Calculated properties

When K4IBrCl2F4 in Amm2 (-3% biaxial strain in the (001) plane) is calculated with r²SCAN, the static dielectric constant is 6.4.
We ran PBEsol on In2PbBr2I2 in C2/m and found that its static dielectric constant is 25.7.
When Ag2ZrF6 in P-31m is calculated with r²SCAN+D3(BJ)-ATM, the static dielectric constant is 8.6.
When diboron trisulfide (B2S3) in Cmc2_1 (+0.5% uniaxial strain along [100]) is calculated with r²SCAN+D3(BJ), the static dielectric constant is 8.0.
When AlZn2AgSO3 in Cm is calculated with r²SCAN+D4, the static dielectric constant is 9.5.
We ran PBEsol on NbVO5 in Ama2 (+3.6% biaxial strain in the (001) plane, other dimensions held) and found that its static dielectric constant is 15.7.
We ran PBEsol on HfSi2GeO8 in Cmm2 (remark: doubtful: two programs disagree under PBEsol) and found that its static dielectric constant is 33.9.
We ran PBEsol on KSrHgAs in F-43m (remark: doubtful) and found that its static dielectric constant is 40.2.
When Al4GaN5 in Immm (-2.4% biaxial strain in the (001) plane) is calculated with r²SCAN, the static dielectric constant is 18.8.
We ran PBEsol on Zn2CdSSe2 in Cm (+1% uniaxial strain along [100]) (remark: doubtful) and found that its static dielectric constant is 10.5.
In the lab, unstrained TeO2 (paratellurite, P41212) shows a static permittivity of 23.44 (single crystal, 300 K). We ran r²SCAN on tellurium dioxide (TeO2) in C2 (+1.5% biaxial strain in the (100) plane) and found that its static dielectric constant is 17.6.
When CuNbO3 (copper niobium oxide) in C2/m (+3% biaxial strain in the (100) plane, other dimensions held) is calculated with r²SCAN (remark: doubtful), the static dielectric constant is 18.3.
We ran r²SCAN on CdIn2HfO6 (cadmium indium hafnium oxide) in R3 and found that its static dielectric constant is 14.2.
In experiments on SrIn2O4 (Pnma), the static permittivity is 11.2 (polycrystal, infrared reflectivity). We ran PBEsol on strontium indate (SrIn2O4) in Pnma and found that its static dielectric constant is 14.6.
Experiment gives YAlO3 (orthorhombic, Pnma) at ambient pressure a static permittivity of 16 (at 1 MHz). When YAlO3 in Pnma (at 3 GPa) is calculated with PBEsol, the static dielectric constant is 16.5.
We ran PBEsol on SnPb3O6 in R3 and found that its static dielectric constant is 13.2.
In the lab, AlNbO4 (C2/m) shows a static permittivity of 12 (ceramic, microwave frequency). When AlNbO4 in I-4m2 (started as Imm2) is calculated with r²SCAN, the static dielectric constant is 21.8.
We ran r²SCAN+D4 on K3ClBr2 in P-3m1 and found that its static dielectric constant is 4.7.
We ran r²SCAN on CaH4O2Br2 in C2/m and found that its static dielectric constant is 4.2.
When AcSr2NaTe2Se2 in P2/m (+1% uniaxial strain along [010]) is calculated with PBEsol (remark: doubtful), the static dielectric constant is 14.8.
When ScYSe2O6F2 in Pm is calculated with PBEsol, the static dielectric constant is 10.7.
When Ba2MgP2 (barium magnesium phosphide) in Cmc2_1 is calculated with PBEsol (remark: doubtful), the static dielectric constant is 17.4.
We ran r²SCAN on ZnHfN2 (zinc hafnium nitride) in I-42d (+1.6% biaxial strain in the (001) plane) and found that its static dielectric constant is 11.5.
In experiments on unstrained ZnTe (F-43m), the static permittivity is 9.86 (298 K). We ran PBEsol on wurtzite zinc telluride (+2.4% biaxial strain in the (10-10) plane, other dimensions held) (remark: doubtful) and found that its static dielectric constant is 11.8.